At the r2SCAN level, trigonal GaSnAgF6 (P312) (under 5 GPa pressure) shows an atomic volume of 14.0 Å³ per atom. At the r2SCAN level, PdSe (P42/mmc) shows an atomic volume of 21.9 Å³ per atom. Measurements on PdSe (P42/mbc) find a volume of 19.50 Å³/atom (153 K, diffraction). According to r²SCAN+D3(BJ), rock-salt cadmium monoxide has an atomic volume of 12.9 Å³ per atom. When CdO (Fm-3m) is measured, the volume is 12.95 Å³/atom (diffraction). According to BEEF-vdW, tetragonal SnInIr2 (P4/mmm) has an atomic volume of 17.6 Å³ per atom. At the r2SCAN level, rhombohedral Bi2ZrCa (R-3m) (-1.2% uniaxial deformation along [1-100]) shows an atomic volume of 29.9 Å³ per atom. According to PBEsol, trigonal Ce2N2S (P-3m1) has an atomic volume of 17.2 Å³ per atom. At the HSE06+D3(BJ) level, tetragonal BiLaO2I2 (P4mm) shows an atomic volume of 23.9 Å³ per atom. According to N12, cubic Tl3OI (Pm-3m) has an atomic volume of 29.7 Å³ per atom. At the rVV10 level, rhombohedral tantalum(IV) selenide (TaSe2) (R-3m) (biaxially strained by +2% in the (0001) plane) shows an atomic volume of 23.9 Å³ per atom. Measurements on unstrained TaSe2 (P63/mmc) find a volume of 21.75 Å³/atom (diffraction). At the BEEF-vdW level, trigonal ordered Rb0.5K0.5CdAs (P-3m1) shows an atomic volume of 33.4 Å³ per atom. At the r²SCAN+D3(BJ) level, orthorhombic GaAgSr2 (Amm2) shows an atomic volume of 30.7 Å³ per atom. According to HSE06, tetragonal ordered Hf0.25Zr0.75WN (I4mm) has an atomic volume of 13.3 Å³ per atom. At the r²SCAN+D4 level, rhombohedral ordered In0.375Ga0.625P0.25As0.75 (R3m) (under 2 GPa pressure) shows an atomic volume of 23.3 Å³ per atom. At the optB86b-vdW level, tetragonal CsFrAt2 (P4/mmm) (biaxially strained by -0.8% in the (001) plane) shows an atomic volume of 50.4 Å³ per atom. According to PBEsol, orthorhombic ordered PbMgS1.5Se0.5 (Pmm2) has an atomic volume of 29.1 Å³ per atom. According to HISS+SOC, Al5P2AsSb2 (R3m) (-3% biaxial strain in the (0001) plane) has an atomic volume of 23.0 Å³ per atom. At the MACE-MPA-0 (machine-learned potential) level, rhombohedral ordered MnGeS0.5Te1.5 (R3m) (remark: not the ground state) shows an atomic volume of 23.8 Å³ per atom. According to HSE06, tetragonal Zn3Mg2Ca (P4/mmm) has an atomic volume of 20.3 Å³ per atom. At the LDA level, hexagonal boron nitride (BN) (P-6m2) shows an atomic volume of 8.5 Å³ per atom. In the lab, BN (F-43m) shows a volume of 5.91 Å³/atom (diffraction). At the HSE03 level, Ge4SSeTe2 (R3m) shows an atomic volume of 24.7 Å³ per atom. According to HSEsol, tetragonal InAu (P4/nmm) has an atomic volume of 20.3 Å³ per atom. According to r²SCAN+rVV10, monoclinic Zn3Hg2MgS6 (Cm) has an atomic volume of 21.8 Å³ per atom. At the r2SCAN level, orthorhombic bismuth orthoniobate (BiNbO4) (Cmc21) (+2.25% uniaxial deformation along [010]) shows an atomic volume of 14.2 Å³ per atom. Experiment gives unstrained BiNbO4 (P-1) a volume of 13.55 Å³/atom (diffraction). According to PBEsol, cubic PdZrSi (F-43m) has an atomic volume of 18.3 Å³ per atom.